{"compound": "Zr₂CSe MAX phase", "method": "SevenNet-0 (machine-learned potential)", "C44 [GPa]": 67.56, "Poisson's ratio (Hill)": 0.280, "longitudinal sound velocity vl (polycrystalline) [km/s]": 5.767, "polycrystalline shear wave velocity [km/s]": 3.189, "Debye temperature (elastic) [K]": 413.8}
{"compound": "Ga5PSb4", "space_group": "P4/mmm", "method": "PET-OMat-S (machine-learned potential)", "volume [A^3/atom]": 22.3}
{"compound": "CuC₂N₂Se₂", "system": "freestanding sheet", "method": "DFT (LDA)", "electron work function [eV]": 5.38}
{"compound": "BN", "space_group": "Fmm2, #42", "system": "-2.4% biaxial strain parallel to (010)", "method": "r2SCAN+rVV10", "volume [A^3/atom]": 8.4, "expt.": "unstrained BN (F-43m): volume 5.91 Å³/atom (diffraction)"}
{"compound": "Zn5S4Se", "space_group": "R3m", "system": "-1.5% uniaxial strain along [11-20]", "method": "DFT-PBE", "conduction-band effective mass [m_0]": 0.15}
{"compound": "wurtzite CdTe", "space_group": "P6₃mc, #186", "system": "shear strain of +1.5% between the [0001] and [1-100] directions", "method": "Stillinger-Weber (force field)", "strain-induced change in total energy [meV/atom]": 0.342, "σ_shear [GPa]": 0.212}
{"compound": "CsCl-type RuAl", "system": "+0.5% biaxial strain parallel to (111)", "method": "DFT-PBEsol", "lowest ω_opt(Γ) (< 0 if imaginary) [1/cm]": 314.5}
{"compound": "MoS₂", "system": "freestanding sheet, uniaxial strain εyy = +1.6%, y in-plane and ⊥ shortest lattice vector", "method": "DFT (LDA)", "remark": "without LO-TO splitting", "maximum zone-center phonon frequency (no LO-TO splitting) [1/cm]": 476}